{"formula": "TaVSi", "sg": "No. 129", "xc": "MS-B86bl", "cell volume per atom [Å^3/atom]": 14.5}
{"formula": "HfTiPt9In", "sg": "No. 139", "case": "P = 8 GPa", "xc": "optPBE-vdW", "cell volume per atom [Å^3/atom]": 15.8}
{"formula": "CoPd2Sb8", "sg": "No. 2", "xc": "SevenNet-0 (machine-learned potential)", "remark": "doubtful: it relaxed to a cell whose proportions differ from the given one's by over 8%", "cell volume per atom [Å^3/atom]": 23.8}
{"formula": "IrGa2", "sg": "No. 225", "xc": "OFR2", "cell volume per atom [Å^3/atom]": 16.7, "lab value": "IrGa2 (Cmcm): volume = 15.32 Å³/atom (diffraction)"}